| crystal | space group | system | functional | result | measured |
|---|---|---|---|---|---|
| BCl3 | P63/m | no spin | r2SCAN+rVV10 | volume per atom 24.8 Å³ per atom | BCl3 (P63/m): volume = 26.21 Å³/atom (diffraction) |
| Ag2SrO2 | I41/amd | - | r²SCAN | formation enthalpy -1.28 eV per atom | - |